Computed values

Experimentally, Ne (Fm-3m) has a band gap of 21.58 eV (at an unstated temperature, by optical transmission, on a film). We ran N12-SX on Ne (space group Fm3̄m) and found that its calculated band gap is 14.75 eV. When VMnAl2 (space group P4/mmm) (+3% biaxial strain in the (001) plane, other dimensions held) is calculated with PBEsol+SOC, the calculated band gap is 0.00 eV. We ran TPSSh on AlIn₅P₅Sb (space group P3m1) and found that its calculated band gap is 0.00 eV. Experimentally, InSe (hexagonal) has a band gap of 1.32 eV (30 K). We ran evGW0@r²SCAN on InSe (space group P63mc) and found that its calculated band gap is 1.31 eV. We ran vdW-DF-C09 on C₁₅H₁₅N₃O₂ (space group P1̄) (under 4 GPa pressure) and found that its calculated band gap is 1.09 eV. When Al₂NP (space group R3m) ((101̄0) biaxial strain, ε = +0.8%) is calculated with HSE06+D3(BJ), the calculated band gap is 0.17 eV. We ran hybrid DFT (HSE06) on TiTa₄Hf₃Si₄ (space group Amm2) and found that its calculated band gap is 0.00 eV. When CoCuIn (space group I4mm) (at 12 GPa) is calculated with DFT-PBEsol, the calculated band gap is 0.00 eV. Experimentally, unstrained Al2S3 (P61) has a band gap of 4.1 eV. When Al₂S₃ (space group Cm) (constrained to the Ga₂S₃ lattice) is calculated with BLYP+D3, the calculated band gap is 1.87 eV. When BiMnRbCl₆ (space group P312) is calculated with PBEsol+DMFT, the calculated band gap is 3.92 eV. We ran hybrid DFT (HSE06) on MoTa₂Se₄Te₂ (space group P3m1) ((0001) biaxial strain, ε = +1.5%) and found that its calculated band gap is 0.00 eV. We ran DFT (LDA) on PdPtFe₄ (space group F4̄3m) (under uniaxial strain of +1% in the [001] direction) and found that its calculated band gap is 0.00 eV. When CSe₂ (space group Pbcn) is calculated with RS-DDH, the calculated band gap is 4.15 eV. When ordered Ba₀.₅Sr₀.₅O (space group P6̄m2) (uniaxial [112̄0] strain of +2%, laterally clamped) is calculated with rSCAN, the calculated band gap is 3.13 eV. When PuB₁₂ (space group Fm3̄m) (under uniaxial strain of +2% in the [001] direction) is calculated with HSE12s, the calculated band gap is 0.00 eV. When SnCoNi₂ (space group F4̄3m) is calculated with DFT (LDA), the calculated band gap is 0.00 eV.